Formula	Symmetry	Case	Method	Remark	Result	experiment
MgGeO3	P2_1/m	under 4 GPa pressure	HSE06+D3	-	mean atomic volume 11.3 A^3/atom	MgGeO3 (C2/c) at ambient pressure: volume = 10.88 Å³/atom (293 K, diffraction)
Lu3O	P6_322	-	PBEsol	-	lowest zone-center optical phonon frequency (negative if imaginary) 80.29 cm^-1	-
NaRa2ReO6	Fm-3m	-	PET-MAD-S 1.6 (machine-learned potential)	-	longitudinal wave speed cL in a polycrystal 3.847 km s⁻¹; polycrystalline transverse sound velocity 2.473 km s⁻¹; θD from the mean sound velocity 328.0 K	-
GaSnBi	I4mm	(100) in-plane biaxial strain of -0.5%	HSE06	-	D(E) averaged from about 0.2 eV below to about 0.2 eV above EF 0.389 states/eV per atom; average vF 13.26 10⁵ m/s; E_strain 0.293 meV per atom; average of the two in-plane principal stresses (tension taken as positive) -0.358 GPa	-
Na3Mn2BiO6	C2	+2.25% biaxial strain in the (001) plane, other dimensions held	EV93	-	maximum spin magnetic moment on a single atom 3.604 μ_B	-
NaLaIn2I6	R3	-3% uniaxial strain along [0001]	HSE06	-	lattice constant a 8.629 Å; cell parameter along the c axis 21.32 Å; density 4.179 g/cm³; average distance from each atom to its closest neighbor 3.234 Å; shortest bond length from Na to its first coordination sphere 3.218 Å; longest Na–X distance (X = first-shell neighbor) 3.312 Å	-
Nb2MnFeIr2Al2	P-4m2	-	LDA	without LO-TO splitting	highest-frequency Γ mode without LO–TO splitting 365 cm^-1	-
NiWSb2	P63/mmc	-	PET-OMat-S (machine-learned potential)	-	Hill shear modulus 46.08 GPa; Hill Young's modulus EH 122.8 GPa; single-crystal elastic constant C11 153.9 GPa; single-crystal elastic constant C12 90.70 GPa; single-crystal elastic constant C13 109.8 GPa; single-crystal elastic constant C33 181.1 GPa	-
Ba2NbMoO6	Fm-3m	-	r2SCAN	not the ground state	theoretical bandgap 0.00 eV	-
FeCo3Pt	P21/m	+1.5% biaxial strain in the (001) plane	r2SCAN	-	net magnetic moment μ 1.75 Bohr magnetons per atom	-
corundum-type In2O3	R-3c	strained +0.75% in shear between [0001] and [1-100]	HSE06	doubtful	hole conductivity effective mass (directional harmonic mean) 1.514 m0	-
Y3Co7Pt2	R-3m	-	HSE06	-	D(E) averaged from about 0.4 eV below to about 0.4 eV above EF 0.347 states/eV per atom; spin polarization near EF 3.83 %; maximum spin magnetic moment on a single atom 2.104 μ_B	-